## AlSb (Cmcm)
PBE results
remark: doubtful: it relaxed to a cell whose proportions differ from the given one's by over 8%
calculated E_gap: 0.00 eV
observed: AlSb (zincblende, F-43m): band gap = 1.58 eV (300 K)

## cubic CoFe2O4 (Fd-3m, no. 227), at 10 GPa
PBEsol results
volume: 9.0 Å^3/atom

## cubic Cu (Fd-3m, no. 227)
PBE results
crystal density: 8.338 g cm⁻³
mean NN distance: 2.513 angstrom
a: 6.722 angstrom
mean distance between the Cu site and its first-shell neighbors: 2.629 angstrom
observed: Cu (Fm-3m): density = 8900 kg/m³ (300 K)

## tetragonal ordered Ga0.5Al0.5P (P-4m2, no. 115)
r2SCAN results
a: 3.867 angstrom
c lattice constant: 5.463 angstrom
crystal density: 3.226 g cm⁻³
mean NN distance: 2.367 angstrom

## Ba4AlFeNb2O12 (Amm2), +4.5% uniaxial strain along [010], other dimensions held
vdW-DF-cx results
calculated E_gap: 0.35 eV

## monoclinic WAl4 (Cm, no. 8), -0.5% [001] uniaxial strain
r2SCAN results
volume: 15.8 Å^3/atom

## trigonal ordered PbSi0.5Ge0.5N2 (P3m1, no. 156), +2% (0001) biaxial strain
r2SCAN+rVV10 results
calculated E_gap: 0.93 eV

## InGaSe2 (P63mc)
HSE06@PBE results
calculated E_gap: 1.09 eV

## orthorhombic ordered Sn0.25Si0.75O2 (Immm, no. 71)
MACE-MPA-0 (machine-learned potential) results
K_0: 248 GPa

## rhombohedral Li3Ti2Ir3B (R3m, no. 160)
PBEsol results
density of states N(E) averaged over approximately E_F ± 0.2 eV: 0.647 states/eV per atom
spin polarization near the Fermi level: 2.60 %
largest local magnetic moment (spin contribution): 0.100 Bohr magnetons

## cubic MgZrRuGa (F-43m, no. 216)
LDA results
density of states N(E) averaged over approximately E_F ± 0.2 eV: 0.601 states/eV per atom
average Fermi velocity: 4.535 10⁵ m/s

## Ge2SSe (Pmn21)
rev-vdW-DF2 results
orientationally averaged effective hole mass (harmonic average): 0.320 m_0

## orthorhombic Ru2CuNi (Pmmm, no. 47), +3% (001) biaxial strain
PBEsol results
density of states N(E) averaged over approximately E_F ± 0.2 eV: 1.094 states/eV per atom
average Fermi velocity: 3.445 10⁵ m/s
energy difference ΔE with respect to the unstrained lattice: 15.45 meV atom⁻¹
half-trace of the in-plane stress tensor (compression negative): 7.621 GPa

## monoclinic Li3V3NbO8 (C2/m, no. 12)
PBEsol results
volume: 9.5 Å^3/atom

## hexagonal ordered Ta0.5Nb0.5Co3 (P-6m2, no. 187)
rSCAN results
density of states N(E) averaged over approximately E_F ± 0.2 eV: 0.862 states/eV per atom

## Ti10CuSn6 (P-31m)
PBEsol results
a: 8.051 angstrom
c lattice constant: 5.451 angstrom
crystal density: 6.807 g cm⁻³
mean NN distance: 2.654 angstrom
d_min(Sn–first shell): 2.748 angstrom
longest Sn–neighbour distance in the first coordination sphere: 3.381 angstrom

## ZnO, -1% [1-100] uniaxial strain
LDA results
remark: without LO-TO splitting
top zone-centre optical mode: 556 cm⁻¹
observed: unstrained ZnO (P63mc): highest zone-centre phonon = 551.7 cm⁻¹ (single crystal, 10 K, inelastic neutron scattering)

## hexagonal close-packed Pt
PBE results
remark: without LO-TO splitting
top zone-centre optical mode: 175 cm⁻¹

## orthorhombic KLaRu2O6 (Amm2, no. 38), +4.5% (001) biaxial strain
MACE-MPA-0+D3(BJ) (machine-learned potential) results
volume: 12.9 Å^3/atom

## hexagonal Co5B2Si2 (P6_3/mmc, no. 194)
PBE results
volume: 10.4 Å^3/atom

## tetragonal Th2BiO2I (P4mm, no. 99)
PBEsol results
volume: 22.0 Å^3/atom

## trigonal TiMo3Al2C2 (P3m1, no. 156)
r2SCAN+rVV10 results
remark: doubtful: the k-mesh, or the interpolation on it, may be too coarse
density of states N(E) averaged over approximately E_F ± 0.2 eV: 0.344 states/eV per atom

## trigonal In3P2As (P3m1, no. 156)
PET-MAD-S 1.6 (machine-learned potential) results
formation enthalpy: -0.37 eV per atom

## orthorhombic TaV2WO8 (Cmm2, no. 35)
r2SCAN results
remark: not the ground state; doubtful
formation enthalpy: -2.68 eV per atom